First-principles data

orthorhombic CdNa₂H₄ (space group #70), element: H
functional: r2SCAN meta-GGA
energy relative to competing phases after complete removal of hydrogen: 7 meV atom⁻¹

cubic potassium hexafluorogallate (K₃GaF₆) (space group #225)
functional: DFT (PBE)
ΔE_f: -2.78 eV atom⁻¹

tetragonal Au₂PbO₄ (space group #88)
functional: DFT (PBE)
magnetization M: 0.00 μB/atom

Fe3RhO6 (space group R3)
functional: r2SCAN meta-GGA
max. atomic moment: 3.75 μ_B
saturation magnetisation μ_0M_s: 0.57 T
energy of the lowest non-ferromagnetic order relative to the ferromagnetic state: -223 meV per magnetic atom

monoclinic BeNa₂Si₅O₁₂ (space group #5)
functional: r2SCAN meta-GGA
volumetric mass density: 3.28 g/cm3
energy relative to competing phases: 101 meV atom⁻¹
cohesion energy: 5.97 eV atom⁻¹

monoclinic Sm₄N₂S₃ (space group #12)
functional: DFT (PBE)
cell volume per atom: 23.0 Å3/atom
experimental value: volume = 22.37 Å³/atom (diffraction)

rhombohedral cesium hexabromotantalate(V) (CsTaBr₆) (space group #148)
functional: DFT (PBE)
volumetric mass density: 4.19 g/cm3
energy relative to competing phases: 9 meV atom⁻¹
cohesion energy: 3.34 eV atom⁻¹

tetragonal TcNiI₆ (space group #84)
functional: r2SCAN+rVV10
magnetization M: 0.12 μB/atom

RaCuMn2O6 (space group Cm)
functional: r2SCAN meta-GGA
cell volume per atom: 13.9 Å3/atom

rhombohedral silver niobate (AgNbO₃) (space group #146), NM calculation
functional: r2SCAN meta-GGA
volumetric mass density: 6.73 g/cm3
cohesion energy: 5.64 eV atom⁻¹
experimental value: AgNbO3 (perovskite type): density = 6.782 g/cm³ (X-ray cell volume)

Ru2Br3Cl12 (space group P-1)
functional: r2SCAN+rVV10
remark: the magnetic order is undecided
max. atomic moment: 1.39 μ_B
saturation magnetisation μ_0M_s: 0.12 T
magnitude of the spin polarization at the Fermi level: 100 %
energy of the lowest non-ferromagnetic order relative to the ferromagnetic state: 2 meV per magnetic atom

half-Heusler BiRhZr
functional: HSE06 hybrid DFT
calculated smallest direct band-gap energy E_g,dir: 1.82 eV

tetragonal MoCuRbS₄ (space group #82)
functional: HSE06 hybrid DFT
calculated bandgap: 2.03 eV

CaLaCd2 (space group Fm-3m)
functional: r2SCAN meta-GGA
cell volume per atom: 29.1 Å3/atom

monoclinic VLiO₂ (space group #8), NM calculation
functional: r2SCAN+rVV10
cell volume per atom: 8.3 Å3/atom

monoclinic SnBaS₂ (space group #14)
functional: r2SCAN+rVV10
volumetric mass density: 4.62 g/cm3
energy relative to competing phases: -15 meV atom⁻¹
cohesion energy: 4.49 eV atom⁻¹
experimental value: density = 4.6298 g/cm³ (monoclinic, from X-ray cell)